Simulation summary

PBEsol+SOC predicts that rutile ruthenium(IV) oxide (+2.25% [100]/[001] shear strain) has a near-Fermi-level density of states (DOS, window half-width ≈ 0.2 eV) of 0.596 states/eV per atom.

RPA@r2SCAN predicts that TiNi2Si3 (space group R3m, No. 160) has an E_f of -0.41 eV per atom.

r2SCAN-L predicts that Pt2AuSn4 (space group R-3m, No. 166) (under biaxial strain of +3% in the (0001) plane) has a calculated electronic band gap of 0.00 eV.

r²SCAN gives In7PAs2Sb4 (space group R3m, No. 160) a V/N of 31.9 Å³/atom.

MACE-MPA-0 (machine-learned potential) gives Ba3ZnO4 (space group Amm2, No. 38) a frequency of the lowest Γ-point optical mode (negative values denote imaginary frequencies) of -198.8 cm-1.

r²SCAN predicts that CoRh3As4S4 (space group R3, No. 146) has a hole eff. mass (directional harmonic avg.) of 0.455 m_e.

LDA gives B5AlN4P2 (space group R3, No. 146) a hole eff. mass (directional harmonic avg.) of 0.875 m_e.

PET-OMAD-S+D3(BJ) (machine-learned potential) gives tetragonal CHN (space group I4mm) a frequency of the lowest Γ-point optical mode (negative values denote imaginary frequencies) of 215.0 cm-1.

r²SCAN predicts that Ta12RhAuSb2 (space group Pmm2, No. 25) (under biaxial strain of +0.8% in the (001) plane) has a near-Fermi-level density of states (DOS, window half-width ≈ 0.4 eV) of 0.769 states/eV per atom, a strain energy of 3.168 meV per atom and an average of the two in-plane principal stresses (tension taken as positive) of 3.467 GPa.

When Pd2B (Pnnm) is measured, a = 4.692, b = 5.127, c = 3.11 Å (diffraction, on the paper's own axes). When unstrained Pd2B (orthorhombic, Pnnm) is measured, the density is 9.93 g/cm³ (theoretical density from lattice). r²SCAN predicts that Pd2B (space group Pnnm, No. 58) (under biaxial strain of +0.75% in the (001) plane) has an a of 4.755 Å, a length of lattice vector b of 5.171 Å, a lattice constant c of 3.129 Å, a density ρ of 9.654 g cm⁻³, a mean nearest-neighbour distance of 2.110 Å and a shortest Pd–neighbor distance in the first coordination shell of 2.110 Å.

PET-OMat-S (machine-learned potential) predicts that NiGeF4 (space group C2/c) has a V/N of 13.0 Å³/atom.

HSE06 gives Ni2AuIn2 (space group P3m1, No. 156) (at 4 GPa) a V/N of 16.4 Å³/atom.

PBEsol gives CrCo7 (space group P-6m2) (remark: doubtful) a frequency of the lowest Γ-point optical mode (negative values denote imaginary frequencies) of 134.2 cm-1.

LDA gives Sc3CoAg2 (space group P4/mmm, No. 123) a calculated electronic band gap of 0.00 eV.

LDA predicts that Ba2YNbO6 (space group Fm-3m) (+1% uniaxial strain along [111]) (remark: doubtful) has a hole eff. mass (directional harmonic avg.) of 1.379 m_e.

MACE-MPA-0+D3(BJ) (machine-learned potential) predicts that RbKCdO2 (space group I4mm) has a Hill shear modulus of 11.94 GPa, an E_VRH of 31.50 GPa, an elastic modulus C11 of 39.18 GPa, an elastic modulus C12 of 17.08 GPa, an elastic modulus C13 of 20.98 GPa and an elastic modulus C33 of 80.73 GPa.

RPA@PBEsol gives TiMn2In (space group P4/mmm, No. 123) (remark: doubtful: it includes the strain energy of another functional's geometry) an E_f of -0.06 eV per atom.

r²SCAN gives TaTiSi3C5 (space group Cm) (+1% uniaxial strain along [001]) a near-Fermi-level density of states (DOS, window half-width ≈ 0.2 eV) of 0.158 states/eV per atom, a strain energy of 1.272 meV per atom and a σ (uniaxial, tension positive) of 3.644 GPa.

HSE06 gives Zn4Sn3SiP8 (space group C2, No. 5) a shortest Sn–neighbor distance in the first coordination shell of 2.483 Å and a distance from Sn to its farthest first-shell neighbor of 2.528 Å.

PET-OMAD-S+D3(BJ) (machine-learned potential) gives GaAs3Sb4Se4Te8 (space group Pm, No. 6) a Hill shear modulus of 22.86 GPa, an E_VRH of 60.26 GPa and a ν_VRH of 0.318.

GAM predicts that TiVPt2Se8 (space group P2/m, No. 10) has a net magnetization of 0.10 μB/atom.

PET-OMat-S (machine-learned potential) predicts that Ta2NbMo6 (space group C2/m, No. 12) has a frequency of the lowest Γ-point optical mode (negative values denote imaginary frequencies) of 129.3 cm-1.

PBEsol predicts that Mo4GaTe4Se4 (space group F-43m, No. 216) (under biaxial strain of +1.5% in the (001) plane) has a near-Fermi-level density of states (DOS, window half-width ≈ 0.4 eV) of 0.572 states/eV per atom, a strain energy of 1.545 meV per atom and an average of the two in-plane principal stresses (tension taken as positive) of 1.208 GPa.

r²SCAN predicts that MgPt2Al (space group P4/mmm, No. 123) (-0.5% uniaxial strain parallel to [001]) has a near-Fermi-level density of states (DOS, window half-width ≈ 0.2 eV) of 0.274 states/eV per atom, a Fermi velocity averaged over the Fermi surface of 7.527 10⁵ m/s, a strain energy of 0.209 meV per atom and a σ (uniaxial, tension positive) of -0.736 GPa.

rev-vdW-DF2 gives CdClI (space group P21/m, No. 11) a calculated electronic band gap of 2.15 eV.

r²SCAN predicts that CaNiSi2 (space group Cmmm) has a near-Fermi-level density of states (DOS, window half-width ≈ 0.2 eV) of 0.361 states/eV per atom, a Hill shear modulus of 72.27 GPa, an E_VRH of 175.4 GPa, an energy difference ΔE with respect to the Cmcm phase of 34.15 meV per atom, a ν_VRH of 0.214 and a polycrystalline longitudinal sound velocity of 7.181 km s⁻¹.

r²SCAN predicts that Ti2FeIr2PdZn2 (space group P-4m2, No. 115) has a V/N of 13.7 Å³/atom.

r²SCAN predicts that Ru2NiAl4 (space group R-3m, No. 166) has an E_f of -0.57 eV per atom.

r²SCAN predicts that CaNiSb2 (space group P4/nmm, No. 129) has a near-Fermi-level density of states (DOS, window half-width ≈ 0.2 eV) of 0.498 states/eV per atom.

rVV10 gives NbTiMoS6 (space group P3m1, No. 156) (under biaxial strain of +1% in the (0001) plane) (remark: doubtful: the average over energy may be far from the value at the Fermi level itself, and can even change the other way) a near-Fermi-level density of states (DOS, window half-width ≈ 0.2 eV) of 0.539 states/eV per atom.

r²SCAN gives Y3Au2Cu3 (space group P-62m, No. 189) a density ρ of 8.632 g cm⁻³, a mean nearest-neighbour distance of 2.772 Å, an a of 6.868 Å, a lattice constant c of 4.008 Å and an average nearest-neighbor distance at the 12-coordinate Cu site of 3.132 Å.

rSCAN predicts that K2ZrTaO6 (space group Fm-3m, No. 225) (remark: doubtful: it includes the strain energy of another functional's geometry) has an E_f of -2.81 eV per atom.